Calculated properties

Within GGA-PBEsol, strontium lead sulfide (Sr3PbS4) (P4/mmm) is found to have a volume of 26.5 Å³/atom.
Within HSE06, GaAl4Sb2As3 (I-4m2) is found to have a volume of 25.2 Å³/atom.
Within GGA-PBEsol, PbTi2NbO6 (Fm-3m) (at 8 GPa) (remark: doubtful) is found to have a volume of 11.2 Å³/atom.
Within PET-OMat-S (machine-learned potential), potassium zinc cobalt hydride (KZnCoH6) (P312) (at a pressure of 15 GPa) is found to have a volume of 7.8 Å³/atom.
tin telluride (SnTe2) (R-3m) was studied in LDA, where its volume equals 30.4 Å³/atom.
Na3Ba3P2Bi (P-62m) (at a pressure of 3 GPa) was studied in PET-OMat-S (machine-learned potential), where its volume equals 28.9 Å³/atom.
SrZnAsH (R-3m) was studied in GGA-PBEsol, where its volume equals 19.3 Å³/atom.
the Y-Ni-Al-Tl compound Y2Ni6AlTl3 (C2/m) was studied in GGA-PBEsol, where its volume equals 16.7 Å³/atom.
La10Ag8ZnPt (I4/mmm) was studied in SevenNet-0 (machine-learned potential), where its volume equals 27.5 Å³/atom.
Within LDA, CrB-type ZrSi (+2.25% axial strain in the [100] direction) is found to have a volume of 17.2 Å³/atom. In experiments on unstrained ZrSi (Cmcm), the volume is 17.49 Å³/atom (diffraction).
Within GGA-PBEsol, HfZrTi2Nb4Ge4 (Amm2) is found to have a volume of 17.3 Å³/atom.
thallium zinc fluoride (Tl2ZnF4) (I4/mmm) (-2% (001) biaxial strain) was studied in HSE06, where its volume equals 17.2 Å³/atom.
Within HSE06, NaAcPb2S4 (F222) is found to have a volume of 26.7 Å³/atom.
the Co-Pt compound Co2Pt (Cm) was studied in GGA-PBEsol, where its volume equals 12.3 Å³/atom.
Within GGA-PBEsol, the Zr-Ti-Mn-V compound Zr4Ti3Mn5V4 (I4mm) is found to have a volume of 14.6 Å³/atom.
Hf12Te3S (P1) (+2.4% biaxial strain in the (001) plane) was studied in GGA-PBEsol, where its volume equals 21.3 Å³/atom.
Within MACE-MPA-0 (machine-learned potential), barium iron tin oxide (Ba3FeSn2O9) (P-3m1) is found to have a volume of 14.3 Å³/atom.
Within r²SCAN, Ga6P4SbAs (C222) is found to have a volume of 21.9 Å³/atom.
Within r²SCAN, lanthanum yttrium copper silicide (LaYCu2Si2) (P-3m1) is found to have a volume of 20.0 Å³/atom.
strontium platinum boride (SrPt2B2) (Fddd) was studied in PET-OMat-S (machine-learned potential), where its volume equals 16.4 Å³/atom.
CO2-III (at a pressure of 2 GPa) was studied in HSE06+D3, where its volume equals 12.9 Å³/atom. Measurements on CO2 (Pa-3) at ambient pressure find a volume of 14.82 Å³/atom (150 K, diffraction).
Within GGA-PBEsol, Li2AgTaSeS3 (Cm) (Cm ordering, 50% unlike pairs) is found to have a volume of 24.7 Å³/atom.
Within rev-vdW-DF2, mercury nitride (HgN6) (P21/c) (-1.5% (100) biaxial strain) is found to have a volume of 16.5 Å³/atom.
Ta2Te8ICl (C2) was studied in r²SCAN+D3(BJ), where its volume equals 31.0 Å³/atom.
Within GGA-PBEsol, Hf3GaC (Cmcm) is found to have a volume of 16.6 Å³/atom.
Within MACE-MPA-0 (machine-learned potential), RuAgCu2 (P2/m) is found to have a volume of 14.1 Å³/atom.
zirconium tin telluride (ZrSnTe4) (Imm2) was studied in r²SCAN+rVV10, where its volume equals 30.4 Å³/atom.
In3Al2P3As2 (R3m) (at a pressure of 4 GPa) was studied in PET-OMat-S (machine-learned potential), where its volume equals 23.8 Å³/atom.
Cr4Ru (I4/m) (-2% biaxial strain in the (100) plane) was studied in r²SCAN, where its volume equals 11.5 Å³/atom.
the Pd-Pt compound PdPt4 (C2/m) (at a pressure of 8 GPa) was studied in vdW-DF-cx, where its volume equals 14.6 Å³/atom.
Within GGA-PBEsol, BaErP2O8 (P-3m1) is found to have a volume of 15.6 Å³/atom.
hafnium zirconium nitride (Hf2ZrN2) (R3m) was studied in r²SCAN, where its volume equals 14.0 Å³/atom.